First-principles data

Within GFN1-xTB (tight binding), Pt4SeS3 (Pm-3m) is found to have a N(E) within ~0.4 eV of E_F of 0.645 states/eV per atom and a maximum phonon frequency at Γ (simulation cell) of 251.9 cm^-1.
Within OFR2, VMoO5 (P4/n) is found to have a N(E) within ~0.4 eV of E_F of 0.153 states/eV per atom, a near-E_F spin polarization of 29.20 % and a largest atomic spin magnetic moment of 0.750 μB. In the lab, it shows an ordered moment of 0.41 μB (for V, 2 K, neutron powder diffraction).
Within r²SCAN+rVV10, La2MnAuN (P4/mmm) is found to have a N(E) within ~0.4 eV of E_F of 0.648 states/eV per atom, a near-E_F spin polarization of -8.80 % and a largest atomic spin magnetic moment of 3.408 μB.
The (110) face of ScHfIr2 (P4/mmm) (film 4.4 angstroms in thickness) was studied in HISS (remark: doubtful: it includes the strain energy of another functional's geometry), where its surface formation energy equals 2.1 J m⁻².
Within DFT (PBEsol), the (110) face of Co4Ga3Ge (P4/mmm) (film 4.0 angstroms in thickness) is found to have a N(E) within ~0.2 eV of E_F of 1.377 states/eV per atom, a near-E_F spin polarization of -42.95 % and a largest atomic spin magnetic moment of 0.877 μB.
A nanosheet of Hf2ZrS4Se2 was studied in HSE06 hybrid DFT, where its E_vac − E_CBM equals 4.9 eV.
Within SevenNet-0 (machine-learned potential), CoRh2Se4 (Fd-3m) is found to have a formation energy of -0.3 eV per atom.
A Pb_Ge center (site 3 of 3) in K2Cu3Ge5O14 (P-1) (1/5 substitution) was studied in r2SCAN meta-GGA, where its lattice parameter along the a axis equals 6.338 Å, its b equals 7.228 Å, its lattice constant c equals 7.948 Å, its average bond length at the dopant site (4 nearest neighbors) equals 2.068 Å and its atomic volume change ΔΩ/Ω_0 equals 3.328 %.
Within DFT (PBEsol), a Cu_Mg center (next to 2 S and 2 Te) in Mg3Zn3S2Te4 (P1) (1/9 substitution) is found to have a ΔE_sub of 2.5 eV.
A Bi_Te center in Cu3VSe2Te2 (Cmm2) (1/8 substitution) was studied in vdW-DF2 (remark: doubtful: it includes the strain energy of another functional's geometry), where its ΔE_sub equals 1.4 eV.
A neutral In_Al center (site 3 of 6) in InAl6P4As3 (R3m) (supercell of 42 atoms) was studied in HSE06 hybrid DFT, where its theoretical maximum bandgap in the neighbourhood of the Fermi energy equals 1.900 eV and its theoretical E_LUMO − E_HOMO equals 1.900 eV.
Ti3NbAl8 (Cm) was studied in r2SCAN meta-GGA, where its Ti–neighbour distance averaged over the 12 closest atoms equals 2.825 Å and its Nb–neighbour distance averaged over the 12 closest atoms equals 2.834 Å.
Within GAM, the (11-20) face of KPF6 (R-3) (film 3.7 angstroms in thickness) (remark: doubtful: it includes the strain energy of another functional's geometry) is found to have a surface formation energy of 0.1 J m⁻².
Within r2SCAN meta-GGA, an As_Se center (site 1 of 3) in Sn5TeSe5 (P-1) (1/15 substitution) is found to have a ΔE_sub of 1.1 eV.
SrCoAsO6 (P312) was studied in PET-OMat-S+D3(BJ) (machine-learned potential), where its elastic constant C44 equals 44.84 GPa, its VRH Poisson's ratio equals 0.324, its isotropic aggregate V_P equals 5.879 km/s, its isotropic aggregate V_S equals 2.998 km/s and its θ_D from elastic constants equals 430.6 K.
Within HSE06 hybrid DFT, a Sc_V center in α-V2O5 (Pmmn) (1/8 substitution) is found to have a theoretical maximum bandgap in the neighbourhood of the Fermi energy of 2.925 eV, a theoretical E_LUMO − E_HOMO of 2.925 eV, a total spin magnetic moment of the cell of 2 μB and a largest atomic spin magnetic moment of 1.621 μB. As measured, undoped V2O5 (Pmmn) has a band gap of 2.17 eV.
Within DFT (PBEsol), La3Fe2B2N3 (I4/mmm) is found to have a net magnetization of 0.2 μB per atom.
NbMo2 (P-3m1) was studied in DFT (PBEsol), where its theoretical E_g equals 0.0 eV.
Within DFT (PBEsol), P substituting for O (site 3 of 3) in CuTiO3 (P-1) (1 in 18) is found to have a total spin magnetic moment of the cell of 1 μB and a largest atomic spin magnetic moment of 0.297 μB.
AgAuC2N2S2 (Cc) was studied in HSE06 hybrid DFT, where its atomic volume equals 22 Å³ per atom.
Within SevenNet-l3i5 (machine-learned potential), the (100) face of GdNi4As2 (P42/mnm) (film 7.2 angstroms in thickness) is found to have a surface formation energy of 1.3 J m⁻².
Within r2SCAN meta-GGA, the (010) surface of Ni3Sn2Sb2 (Cm) (4.0 Å film) is found to have an average nearest-neighbor distance of 2.513 Å, a film thickness measured between the outermost atomic centers of 2.939 Å and a shortest interatomic distance d_min of 2.500 Å.
Within HSE03+SOC, Heusler MgPd2Sb is found to have a N(E) within ~0.2 eV of E_F of 0.266 states/eV per atom and an average Fermi velocity of 9.673 10⁵ m/s.
Within PET-OMat-S (machine-learned potential), IrNi3Pd2 (Amm2) is found to have a formation energy of 0.1 eV per atom.
A neutral V_O center in RhPdO2 (R-3m) (28-atom supercell, referenced to the pure elements) was studied in BEEF-vdW (remark: doubtful: it includes the strain energy of another functional's geometry), where its ΔE_f equals 2.1 eV.
Within DFT (PBEsol), BiSb3Te3S3 (Pm) is found to have an effective mass of electrons of 0.17 m0.
V substituting for Nb (site 1 of 4) in Ta2Nb4As3P3 (Cm) (1 in 12) was studied in rev-vdW-DF2 (remark: doubtful: it includes the strain energy of another functional's geometry), where its ΔE_sub equals 0.5 eV.
Within DFT-LDA, a Bi_V center in VSi2 (P3212) (1/9 substitution) (remark: doubtful: it includes the strain energy of another functional's geometry) is found to have a ΔE_sub of 7.3 eV.
Within DFT (PBEsol), the (010) face of Ba2N2At (C2/c) (film 4.4 angstroms in thickness) is found to have a theoretical E_g of 0.0 eV.
The (001) face of NaCuZrTe3 (Pnma) (film 5.4 angstroms in thickness) was studied in HSE06 hybrid DFT, where its surface formation energy equals 0.2 J m⁻².
ordered AgTe0.5SSe0.5 (Cmc21) was studied in DFT (PBEsol) (remark: without LO-TO splitting), where its highest optical phonon frequency at Γ equals 319 cm^-1.
Within r2SCAN meta-GGA, a neutral V_Si center (site 13 of 14) in ordered Sn0.0625Ge0.0625Si0.875 (Cm) (supercell of 48 atoms) is found to have a theoretical E_LUMO − E_HOMO of 0.000 eV.